First-principles data

Tl2HgSiSe4 in I-42m, no. 121, +3% biaxial (100) strain at constant perpendicular cell length
functional: DFT (PBEsol)
calculated bandgap: 0.83 eV

Ca4As2ClI in R-3m, no. 166
functional: HSE06 hybrid DFT
calculated bandgap: 2.26 eV

NaGaS2 in P-3m1, no. 164, keeping the NaAlS2 lattice
functional: RS-DDH
calculated bandgap: 2.67 eV

CsKSeF6 in P312, no. 149
functional: HSE06 hybrid DFT
calculated bandgap: 5.85 eV

CdPb4S5 in Immm
functional: DFT-LDA
calculated bandgap: 0.34 eV

Ca6ZrSe8 in Fm-3m, no. 225, at p = 2 GPa
functional: DFT (PBEsol)
calculated bandgap: 1.43 eV

Ge5SSe2Te2 in R3m, no. 160
functional: rMGGAC
calculated bandgap: 0.30 eV

R-Nb2O5
functional: r2SCAN+D3(BJ)-ATM
calculated bandgap: 2.72 eV
experiment: Nb2O5 (phase not stated): band gap = 3.4 eV (approximate)

ScIr2RhB2 in Cmmm, no. 65
functional: DFT (PBEsol)
calculated bandgap: 0.00 eV

RbMgSbCl6 in P312, on the lattice of RbMgSbBr6
functional: HSE06 hybrid DFT
calculated bandgap: 4.13 eV

HfGeO4 in Cmmm, no. 65, +3% isotropic strain within the (001) plane
functional: WC
calculated bandgap: 1.52 eV

Ti4AuGaC2 in P-6m2
functional: HSE06 hybrid DFT
calculated bandgap: 0.00 eV

MnCo in Pmma, +0.5% biaxial strain in the (001) plane
functional: HSEsol
calculated bandgap: 0.00 eV

tetragonal SrHfO3 in I4/mcm, +1.5% biaxial strain in the (110) plane, other dimensions held
functional: HSE06 hybrid DFT
calculated bandgap: 5.51 eV
experiment: unstrained SrHfO3 (cubic perovskite, Pm-3m): band gap = 6.1 eV

B3 MgTe, keeping the MnTe lattice
functional: QSGW
calculated bandgap: 4.52 eV
experiment: unstrained MgTe (F-43m): band gap = 3.5 eV (quoted in the Experimental column of Table 1)

Mg2HfTiN4 in P2/m, no. 10
functional: N12
calculated bandgap: 0.52 eV

SrInClBr2 in P21/m, +2.4% biaxial strain in the (001) plane, other dimensions held
functional: HSE06 hybrid DFT
calculated bandgap: 3.85 eV

Fr2MoOI5 in I4mm
functional: PBEsol+U
remark: not the ground state
calculated bandgap: 1.42 eV

CaHf2Pt3 in P4/mmm, no. 123
functional: optB88-vdW
calculated bandgap: 0.00 eV

TaW2MoP4 in C2, no. 5
functional: HSE06 hybrid DFT
calculated bandgap: 0.00 eV

Co2AlGe in P4/mmm, no. 123, keeping the Co2AlSi lattice
functional: HSE06 hybrid DFT
calculated bandgap: 0.00 eV

K2ZnSiS4 in I-4, no. 82
functional: optB88-vdW
calculated bandgap: 3.12 eV

ScAgS2 in P3m1, no. 156
functional: TPSSh
calculated bandgap: 2.30 eV

TlBiS2 in R-3m, no. 166, at p = 2 GPa
functional: r2SCANh
calculated bandgap: 0.92 eV
experiment: TlBiS2 (R-3m) at ambient pressure: band gap = 0.4 eV